Simulation summary

crystal & space group & system & theory & remark & result & expt. \\
\hline
wurtzite GaAs & - & - & bond-order (force field) & - & volume 23 Å³ per atom & GaAs (F-43m): volume = 22.59 Å³/atom (diffraction) \\
Ga$_{4}$Zn$_{2}$InMgBa$_{2}$ & #21 & -0.5% (001) biaxial strain & r²SCAN & without LO-TO splitting & highest zone-center phonon 244 cm⁻¹ & - \\
Pd$_{2}$RbCs$_{3}$Te$_{4}$ & #5 & - & vdW-DF3-opt2 & - & volume 37 Å³ per atom & - \\
bcc Mo & - & - & revTPSS & - & density of states within about 0.2 eV of the Fermi level 0.602 states/eV per atom; mean Fermi velocity 8.041 10⁵ m/s; Drude plasma energy (mean over directions) 8.658 eV; resistivity times mean free path, ρλ (mean over directions) 6.053 10⁻¹⁶ Ω m² & plasma energy = 5.78 eV (from infrared Drude fit, optical); Mo (Im-3m): product of resistivity and mean free path = 7.7 10⁻¹⁶ Ω m² (film, 295 K, by Fuchs' model, Fuchs-Sondheimer fit of resistivity against thickness) \\
Ti2Tl & I4/mmm & - & GGA-PBEsol & - & lowest optical phonon at the zone centre (negative if imaginary) 153.0 cm⁻¹ & - \\
Ga$_{3}$PtMg & #107 & - & HSE06 & - & calculated band gap 0.0 eV & - \\
Cd3HgS3Te & Cm & - & PET-MAD-S 1.6 (machine-learned potential) & - & volume 28 Å³ per atom & - \\
BiTl$_{2}$Ag$_{3}$O$_{6}$ & #12 & - & HSE06 & doubtful: the cell and its end members may not have kept one structure & energy of mixing from AgTlO2 and AgBiO2 in the R-3m structure -21.51 meV/atom & - \\
L12 Pd$_{3}$Ti & - & -1.5% strain applied along the [111] axis & LAK & - & calculated band gap 0.0 eV & - \\
Ga$_{3}$Al$_{2}$AsBi$_{4}$ & #44 & using the Ga$_{3}$Al$_{2}$AsSb$_{4}$ cell parameters & HSE06 & - & calculated band gap 0.0 eV & - \\
InGaScAsS3 & Cm & - & GGA-PBEsol & doubtful & static dielectric constant 12 & - \\
Pt$_{2}$TaSSe$_{5}$ & #156 & 3 GPa & rVV10 & without LO-TO splitting & highest zone-center phonon 308 cm⁻¹ & - \\
In$_{2}$ZnGeO$_{6}$ & #146 & - & MACE-MPA-0 (machine-learned potential) & - & lowest optical phonon at the zone centre (negative if imaginary) 79.83 cm⁻¹ & - \\
Au2Al & P21/m & - & HSE06 & - & formation energy -0.3 eV per atom & Au2Al (γ): formation enthalpy = -104.7 kJ/mol \\
half-Heusler FeTaSb & - & +0.8% (111) biaxial strain & GGA-PBEsol & - & lowest optical phonon at the zone centre (negative if imaginary) 180.2 cm⁻¹; mean lattice thermal conductivity at 300 K 27.43 W/(m K); lattice thermal conductivity across the c axis at 300 K 27.51 W/(m K); lattice thermal conductivity along the c axis at 300 K 27.28 W/(m K); mean lattice thermal conductivity at 300 K with a single isotope of each element 27.65 W/(m K) & unstrained FeTaSb (F-43m): thermal conductivity = 8.8 W/(m K) (polycrystal, 295 K, laser flash) \\
ScO$_{2}$ & #12 & +1.5% strain applied along the [100] axis & GGA-PBEsol & without LO-TO splitting & highest zone-center phonon 937 cm⁻¹ & - \\
LuYF$_{2}$Cl$_{4}$ & #5 & - & rev-vdW-DF2 & - & formation energy -3.0 eV per atom & - \\
Rh2Co3Ni & C2/m & +2% uniaxial strain along [001] & GGA-PBEsol & - & density of states within about 0.2 eV of the Fermi level 1.363 states/eV per atom; spin polarisation near the Fermi level -21.33 %; largest spin moment on one atom 1.822 μB; energy relative to the unstrained cell 2.903 meV/atom; uniaxial stress, positive in tension 3.754 GPa & - \\
NiCu2Sn2 & P-6m2 & - & HSE06 & - & calculated band gap 0.0 eV & - \\
cubic perovskite FeSrO$_{3}$ & #221 & - & GGA-PBEsol & - & magnetic moment 0.7 μB per atom & saturation moment per atom = 0.7 μB (in a saturating field, 4 K, pulsed-field magnetization along [111]) \\
NbTaSb$_{2}$O$_{10}$ & #38 & - & r²SCAN & doubtful & hole mass (harmonic mean over directions) 8.175 m_e & - \\
NiRh$_{3}$Ca$_{2}$ & #166 & - & PET-OMat-S (machine-learned potential) & - & lowest optical phonon at the zone centre (negative if imaginary) 101.8 cm⁻¹ & - \\
Ra2SrCaBr8 & C2/m & +1% uniaxial strain along [010] & HISS & - & calculated smallest direct gap 5.856 eV; energy relative to the unstrained cell 0.171 meV/atom; uniaxial stress, positive in tension 0.156 GPa & - \\
Hg$_{3}$MgS$_{2}$Te$_{2}$ & #160 & - & GGA-PBEsol & - & elastic constant C44 9.91 GPa; Poisson's ratio (Hill average) 0.373; longitudinal speed of sound in a polycrystal 3.075 km/s; transverse speed of sound in a polycrystal 1.383 km/s; elastic Debye temperature 150.4 K & - \\